DFT results

InAlNSb (space group R3m, rhombohedral) | DFT (LDA) | electronic DOS in a window of about ±0.2 eV centered on the Fermi energy: 0.206 states/eV per atom | shear modulus (VRH average): 24.19 GPa | VRH-averaged elastic modulus E: 65.59 GPa | elastic stiffness coefficient c11: 106.1 GPa | elastic stiffness coefficient c12: 60.42 GPa | elastic stiffness coefficient c13: 50.68 GPa
MnB2ZrO6 (space group R-3) | MACE-MPA-0 (machine-learned potential) | mean atomic volume: 10.9 Å3/atom
Fe2MnPt3Ni2 (space group Pmmm) | PET-OMat-S (machine-learned potential) (remark: not the ground state) | formation energy per atom: -0.18 eV per atom
WCu (space group P4/mmm, tetragonal), -2% biaxial strain parallel to (001) | DFT-PBEsol | out-of-plane strain ε_⊥ for the (001) orientation: 2.843 %
BiMn₂ScO₆ (space group R3, rhombohedral) | hybrid DFT (HSE06) | maximum spin magnetic moment on a single atom: 4.329 μB
PtPdSi2 (space group Pmn21) | DFT-PBEsol | computed energy gap: 0.00 eV
InGaN₂ (space group P6₃mc, hexagonal), under an applied pressure of 8 GPa | DFT-PBEsol | lattice parameter a: 3.239 angstrom | lattice parameter c: 10.53 angstrom | density: 7.380 g/cm3 | average nearest-neighbor distance: 1.953 angstrom | shortest bond length from Ga to its first coordination sphere: 1.857 angstrom | distance from gallium to the furthest atom in its first coordination sphere: 2.019 angstrom
GeSi3C4 (space group P3m1) | GW (G₀W₀@PBEsol) | computed lowest direct bandgap: 4.202 eV
PtPdSe₂S₂, isolated sheet, +0.8% in-plane biaxial strain | AM05 | VBM depth below vacuum: 5.15 eV
SnSiO4 (space group F-43m) | DFT-PBE (remark: doubtful: it includes the strain energy of another functional's geometry) | formation energy per atom: -1.81 eV per atom
cubic barium titanium oxide (space group Pm3̄m, cubic), -0.8% biaxial strain parallel to (001) | PET-OMat-S (machine-learned potential) | mean atomic volume: 13.0 Å3/atom; vs expt.: unstrained BaTiO3 (Pm-3m): volume = 13.61 Å³/atom (diffraction)
SnSi₉ (space group I4̄, tetragonal) | DFT (r2SCAN) | lattice parameter a: 8.762 angstrom | lattice parameter c: 5.549 angstrom | density: 2.896 g/cm3 | average nearest-neighbor distance: 2.377 angstrom